According to DFT (PBEsol), MgZnTe2 (space group P6_3mc) has a hole mass (harmonic mean over directions) of 0.280 m_e. According to PET-OMAD-S (machine-learned potential), zircon-type yttrium orthovanadate (remark: without LO-TO splitting) has a highest zone-center phonon frequency of 889 cm-1. In the lab, it shows a highest zone-centre phonon of 891 cm⁻¹ (powder, FT-Raman).